Computed values

At the PBE level, half-Heusler ScNiBi (-0.8% (001) biaxial strain) shows an energy relative to the unstrained cell of 1.691 meV/atom and a mean in-plane stress, positive in tension of -1.572 GPa. At the PBEsol level, tetragonal TaNbSe5 (I4mm, No. 107) (at 4 GPa) shows a volume of 34.7 Å³/atom. At the r²SCAN level, monoclinic Rb3Cr2O2F7 (C2/c, No. 15) shows a largest spin moment on one atom of 2.080 μB. Experimentally, NiMn (Pm-3m) has a volume of 13.23 Å³/atom (diffraction). At the r²SCAN level, B2 NiMn shows a volume of 12.4 Å³/atom. At the PBE level, tetragonal Pt2CuAl6 (I4/mmm, No. 139) (-0.75% (001) biaxial strain) shows a lattice constant a of 4.129 Å, a lattice constant c of 17.93 Å, a density of 6.690 g/cm³, a mean distance to the nearest neighbour of 2.537 Å, a shortest distance from Cu to its first shell of neighbours of 2.514 Å and a longest distance from Cu to its first shell of neighbours of 2.514 Å. At the r²SCAN level, SnGe2Te3 (P4/mmm) shows a volume of 28.7 Å³/atom. At the r²SCAN level, monoclinic SnGeSSe (P2_1/m, No. 11) (-1.5% (001) biaxial strain) shows a computed smallest direct gap of 1.023 eV. At the PBE level, Ca2Ni7B3 (P6/mmm) shows a magnetic moment of 0.00 μB/atom. At the PBEsol level, rhombohedral InAlO3 (R32, No. 155) (+1.5% strain applied along the [0001] axis) shows an electron effective mass of 0.26 m_e. At the optB88-vdW level, monoclinic ZrGeSiN4 (Cm, No. 8) shows a formation energy of -0.75 eV/atom. At the MACE-MPA-0 (machine-learned potential) level, tetragonal BaPdNiAs2 (I-4m2, No. 119) (-0.5% (110) biaxial strain) shows an energy relative to the unstrained cell of 0.233 meV/atom and a mean in-plane stress, positive in tension of -0.349 GPa. According to PBE, tetragonal NiCu8Al3 (I-4m2, No. 119) has a computed band gap of 0.00 eV. Measurements on AlRu (Pm-3m) find a bulk modulus of 208 GPa (polycrystal, experimental column of Table 8). According to MACE-MPA-0 (machine-learned potential), B2 AlRu (Pm-3m, No. 221) has a bulk modulus of 190 GPa. At the PET-OMAD-S (machine-learned potential) level, hexagonal Ta2WN3 (P-62m, No. 189) shows an elastic constant C44 of 189.2 GPa. According to PBEsol, tetragonal Mg4ZnO5 (I4/m, No. 87) has a lattice constant a of 6.678 Å, a lattice constant c of 4.221 Å, a density of 4.280 g/cm³, a mean distance to the nearest neighbour of 2.096 Å, a shortest distance from Zn to its first shell of neighbours of 2.110 Å and a longest distance from Zn to its first shell of neighbours of 2.144 Å. According to PBEsol, monoclinic TaVS5 (P2/m, No. 10) (at 4 GPa) has a lattice constant a of 4.530 Å, a lattice constant b of 3.934 Å, a lattice constant c of 14.58 Å, a density of 5.020 g/cm³, a mean distance to the nearest neighbour of 2.280 Å and a shortest distance from V to its first shell of neighbours of 2.191 Å. According to PBEsol, orthorhombic WTiS4 (Imma, No. 74) (at 15 GPa) has a computed band gap of 0.00 eV. At the r²SCAN+rVV10 level, an ultrathin sheet of HfTaS2Te2 (strained +1% along both in-plane axes) shows a work function of 4.70 eV. At the PBE level, rhombohedral Hf4TiCN4 (R3m, No. 160) (+1.5% strain applied along the [11-20] axis) shows a density of states within about 0.2 eV of the Fermi level of 0.303 states/eV per atom, an energy relative to the unstrained cell of 2.853 meV/atom and a uniaxial stress, positive in tension of 5.437 GPa. At the PBE level, rhombohedral Cs6OBr4 (R-3c, No. 167) (-1.6% (0001) biaxial strain) shows a lattice constant a of 13.78 Å, a lattice constant c of 17.76 Å, a density of 3.864 g/cm³, a mean distance to the nearest neighbour of 3.177 Å, a shortest distance from Cs to its first shell of neighbours of 2.896 Å and a longest distance from Cs to its first shell of neighbours of 2.896 Å. According to RPBE, trigonal Ga7YP8 (P3m1, No. 156) has a formation energy of -0.45 eV/atom. According to rev-vdW-DF2, a sheet of SnGeSe2 (+2% uniaxial strain along a shortest lattice vector, other dimensions held) (remark: doubtful: the k-points may have missed a band edge, or a crossing of bands) has an electron affinity of 3.83 eV. At the r²SCAN level, hexagonal ThRh2 (P6_3/mmc, No. 194) (at 1.5 GPa) (remark: without LO-TO splitting) shows a highest zone-center phonon of 150 cm-1. At the r²SCAN level, BaVS3 (P63/mmc) (on the lattice of BaZrS3) shows a density of states within about 0.2 eV of the Fermi level of 0.408 states/eV per atom, a spin polarisation near the Fermi level of 94.16 % and a largest spin moment on one atom of 1.314 μB. At the PBEsol level, Bi2OSCl2 (P-4m2) shows a formation energy of -0.81 eV/atom. At the PBE level, hexagonal Ti4AlC2Sn (P-6m2, No. 187) (+2.25% shear deformation between [11-20] and [0001]) shows a density of states within about 0.2 eV of the Fermi level of 0.366 states/eV per atom, an energy relative to the unstrained cell of 2.383 meV/atom and a shear stress of 2.306 GPa. When Si0.5Ge0.5 (alloy, amorphous) is measured, the optical gap is 1.43 eV (film, hydrogenated a-Si,Ge:H, about 50 at.% Ge, magnetron sputtered, Tauc plot). According to HSE06@PBE, orthorhombic SiGe (Pmma, No. 51) has a computed band gap of 0.85 eV. According to PBE, rhombohedral Cu2Sc3GaO8 (R-3m, No. 166) has a volume of 11.8 Å³/atom. At the PBE level, trigonal PbSi3C2Ge2 (P3m1, No. 156) shows a density of states within about 0.2 eV of the Fermi level of 0.212 states/eV per atom. Measurements on Ni4N (Pm-3m) find a = 3.72 Å (cubic, Fe4N type). According to PBEsol, γ′-tetranickel nitride has a density of 8.321 g/cm³, a mean distance to the nearest neighbour of 1.990 Å, a lattice constant a of 3.675 Å and a mean distance from the Ni site to its first shell of neighbours of 2.345 Å. According to PBEsol, rhombohedral IrCo (R-3m, No. 166) (+1% (0001) biaxial strain) has a density of states within about 0.4 eV of the Fermi level of 1.308 states/eV per atom, a largest spin moment on one atom of 1.486 μB, an energy relative to the unstrained cell of 5.261 meV/atom and a mean in-plane stress, positive in tension of 6.673 GPa. At the r²SCAN level, rhombohedral MnCu4Ni3O8 (R-3m, No. 166) shows a magnetic moment of 0.44 μB/atom.